* CaCo4 (I4/mmm): DFT (PBE) atomic volume 15.1 Å^3/atom
* LaMgAgZn intermetallic (F4̄3m): r2SCAN meta-GGA atomic volume 22.8 Å^3/atom
* lanthanum iron rhenium nitride La₂FeReN₅ (P4/mcc): r2SCAN meta-GGA atomic volume 12.9 Å^3/atom
* barium copper hydride Ba₇Cu₃H₁₇ (P6₃mc): r2SCAN meta-GGA atomic volume 16.6 Å^3/atom
* titanium oxide Ti₆O₁₁ (Imm2): r²SCAN+U atomic volume 12.1 Å^3/atom; vs experiment: Ti6O11 (P-1): volume = 10.52 Å³/atom (diffraction)
* Ca3CoMnO6 (C2/c): r²SCAN+U atomic volume 11.5 Å^3/atom; vs experiment: Ca3CoMnO6 (R-3c): volume = 11.58 Å³/atom (diffraction)
* KBiZrS4 (P-1): r²SCAN+rVV10 atomic volume 28.0 Å^3/atom
* MnVF4 (Cmmm): r2SCAN meta-GGA atomic volume 12.7 Å^3/atom
* rhombohedral titanium(III) fluoride (R3̄c): r2SCAN meta-GGA atomic volume 14.1 Å^3/atom; vs experiment: volume = 14.53 Å³/atom (diffraction)
* Lu₂MnPd₂ intermetallic (Immm): r2SCAN meta-GGA atomic volume 20.1 Å^3/atom
* potassium lithium titanium sulfide KLi₃TiS₄ (P4̄3m): r²SCANh atomic volume 25.4 Å^3/atom
* TiNb intermetallic (Cmmm): r2SCAN meta-GGA atomic volume 17.7 Å^3/atom
* AgHgSCl (Pbam): r²SCAN+D3 atomic volume 24.1 Å^3/atom
* lithium nickel oxide LiNi₃O₄ (Pm3̄m): r2SCAN meta-GGA atomic volume 8.5 Å^3/atom
* Rb₂BaPb intermetallic (Fm3̄m): r²SCAN+rVV10 atomic volume 43.4 Å^3/atom
* rubidium lutetium scandium oxide RbLu₂ScO₅ (C2/m): r²SCAN+rVV10 atomic volume 15.3 Å^3/atom
* magnesium tantalum cobalt antimonide MgTa₂Co₃Sb₃ (P3m1): DFT (PBE) atomic volume 17.9 Å^3/atom
* YCoGa2 (Cmcm): r2SCAN meta-GGA atomic volume 17.1 Å^3/atom
* yttrium copper selenide YCuSe₂ (C2/m): HSE06 hybrid DFT atomic volume 23.5 Å^3/atom
* europium rhodium iridium arsenide Eu₂Rh₃IrAs₄ (P4̄m2): r2SCAN meta-GGA atomic volume 19.2 Å^3/atom
* Na4Al3Ti3O12Cl (P63): r2SCAN meta-GGA atomic volume 18.8 Å^3/atom
* BaMn2SbO6 (P1): r2SCAN meta-GGA atomic volume 12.6 Å^3/atom
* cesium vanadium bromide CsVBr₃ (P6₃/mmc): r²SCAN+U+rVV10 atomic volume 31.0 Å^3/atom; vs experiment: volume = 31.36 Å³/atom (diffraction)
* cobalt germanide Co₃Ge (Pm3̄m): r2SCAN meta-GGA atomic volume 11.6 Å^3/atom
* strontium silver germanide SrAgGe (Imm2): r2SCAN meta-GGA atomic volume 23.9 Å^3/atom
* scandium vanadium oxide Sc₂V₇O₁₀ (P1): r²SCAN+U atomic volume 10.6 Å^3/atom
* NbSn2 (Fddd): r2SCAN meta-GGA atomic volume 22.5 Å^3/atom; vs experiment: volume = 22.12 Å³/atom (diffraction)
* Sc6CoSn2 (P-62m): DFT (PBE) atomic volume 22.1 Å^3/atom
* rubidium cobalt oxide RbCoO₃ (P6₃/mmc): r2SCAN meta-GGA atomic volume 14.7 Å^3/atom
* bismuth tin bromide Bi₂Sn₃Br₆ (R3̄m): vdW-DF-cx atomic volume 34.2 Å^3/atom
* Cr₂CCl₂ (P3̄m1): HSE06+D3 atomic volume 14.4 Å^3/atom
* magnesium vanadium oxide MgVO₃ (Cm): r2SCAN meta-GGA atomic volume 10.6 Å^3/atom; vs experiment: MgVO3 (Cmmm): volume = 13.88 Å³/atom (diffraction)